compound & symmetry & case & theory & remark & result & measured \\
\hline
tetragonal YRh$_2$NiB & P4/mmm, no. 123 & uniaxial [100] strain of -2% & LAK & - & electronic density of states near the Fermi level (within about 0.2 eV) 0.066 states/eV per atom & - \\
monoclinic Cu$_2$ZnSiS$_2$Te$_2$ & C2, no. 5 & (001) in-plane biaxial strain of +1.5%, no out-of-plane cell relaxation & DD-r2SCANH & - & theoretical direct band gap 1.730 eV & - \\
tetragonal ZrNiCuSi$_2$ & I$\bar{4}$m2, no. 119 & - & DFT-PBEsol & - & electronic density of states near the Fermi level (within about 0.2 eV) 0.276 states/eV per atom; Hill-averaged shear modulus G$_H$ 92.03 GPa; Young's modulus (Voigt–Reuss–Hill average) 234.8 GPa; single-crystal elastic constant C11 267.0 GPa; single-crystal elastic constant C12 112.0 GPa; single-crystal elastic constant C13 131.1 GPa & - \\
rhombohedral KNbO$_3$ & - & uniaxial [1$\bar{1}$00] strain of +0.5% & DFT-PBEsol & doubtful: the cells may differ in a second way, such as a distortion that only some of them made, so their differences needn't come from the stated change & volume per atom 12.9 A^3/atom & unstrained KNbO3 (P4mm): volume = 12.98 Å³/atom (diffraction) \\
tetragonal Be$_4$ZnSe$_5$ & I$\bar{4}$m2, no. 119 & - & DFT-PBEsol & - & lowest optical phonon frequency at Γ (imaginary shown as negative) 68.01 cm^-1; mean clamped-ion dielectric constant 6.347; directionally averaged long-wavelength refractive index 2.519; extraordinary minus ordinary refractive index 0.013 & - \\
hexagonal LaPdAl & P$\bar{6}$m2, no. 187 & - & DFT-r2SCAN & - & theoretical density 6.365 g/cm^3; average nearest-neighbor distance 2.818 angstrom; lattice parameter along the a axis 4.464 angstrom; cell length c 4.117 angstrom; avg. NN distance at the Al site (3 neighbors) 2.577 angstrom & - \\
trigonal ordered Ga$_{0.5}$Al$_{0.5}$N & P3m1, no. 156 & +1.2% equibiaxial strain in (10$\bar{1}$0) & DFT-PBEsol & - & ΔE vs. the undeformed cell 3.531 meV atom⁻¹; mean in-plane stress σ$_∥$ (positive = tensile) 4.630 GPa & - \\
In2AlNAs2 & P3m1 & - & DFT-HSE06 & - & electronic density of states near the Fermi level (within about 0.2 eV) 0.059 states/eV per atom & - \\
monoclinic PbNb$_2$O$_6$ & C2/m, no. 12 & - & DFT-PBEsol & - & hole eff. mass (directional harmonic avg.) 0.721 m_0; Hill-averaged shear modulus G$_H$ 43.79 GPa; Young's modulus (Voigt–Reuss–Hill average) 113.9 GPa; ν$_H$ 0.301; isotropic aggregate V$_P$ 5.002 km s⁻¹ & PbNb2O6 (Amm2): Young's modulus = 60 GPa (poled ceramic, along poling axis), longitudinal speed of sound = 3300 m/s (poled piezoelectric ceramic) \\
Li2LaYTe4 & P2/m & - & DFT-HSE06 & - & theoretical bandgap 1.65 eV & - \\
MgCdZn2O4 & Cmmm & +2.25% shear strain between [010] and [001] & SevenNet-0 (machine-learned potential) & - & ΔE vs. the undeformed cell 0.622 meV atom⁻¹; shear stress component 0.860 GPa & - \\
tetragonal YCuSn & P4/nmm, no. 129 & - & DFT-PBEsol & without LO-TO splitting & highest-frequency Γ mode without LO–TO splitting 193 cm^-1 & - \\